Task: estimate the MACE-MPA-0 (machine-learned potential) result for NaAgTaNbO6 (space group R3).
Answer: volume per atom 13.8 Å3/atom

Task: estimate the PET-OMAD-S (machine-learned potential) result for PtCuAl3 (space group P3m1) ((0001) in-plane biaxial strain of -1%).
Answer: volume per atom 15.1 Å3/atom

Q: What does SevenNet-0 (machine-learned potential) give for HfSiO4 (space group Fmmm)?
A: The volume per atom is 24.0 Å3/atom.
Experiment gives HfSiO4 (I41/amd) a volume of 10.73 Å³/atom (diffraction).

Task: estimate the DFT (r2SCAN) result for PdNi6CuIn4 (space group Pmm2).
Answer: volume per atom 15.9 Å3/atom

Task: estimate the MACE-MPA-0 (machine-learned potential) result for Hf3Ta2WN6 (space group P-6) (+2.4% uniaxial strain along [1-100]).
Answer: volume per atom 11.7 Å3/atom

Q: What does DFT (PBE) give for NbW6 (space group Fmmm) (ε_[001] = -1%, uniaxial)?
A: The volume per atom is 16.3 Å3/atom.

Task: estimate the DFT (LDA) result for LiBe2SiGe (space group P4/nmm) (-1% biaxial strain in the (001) plane).
Answer: volume per atom 13.3 Å3/atom

Q: What does DFT (PBE) give for HfWSe5 (space group I4mm) (P = 3 GPa)?
A: The volume per atom is 37.3 Å3/atom.